Computed values

Calculations on Y5Ti3N8 (R-3m) with r2SCAN meta-GGA yield an a of 6.541 Å, a unit-cell parameter c of 16.13 Å, a density of 5.838 g/cm^3 and an average nearest-neighbor distance of 2.266 Å.
Calculations on Mg2Zn3Se3Te2 (Cm) with DFT-LDA yield a computed Eg^dir of 1.161 eV.
With SevenNet-0 (machine-learned potential), we obtain for Sr2Mn4Si3Ge (Amm2) an atomic volume of 18.1 Å^3/atom.
Calculations on Si (Ia-3) (-3% uniaxial strain along [110]) with spline MEAM (force field) yield an atomic volume of 17.0 Å^3/atom. As measured, unstrained Si (Ia-3) has a volume of 18.26 Å³/atom (diffraction).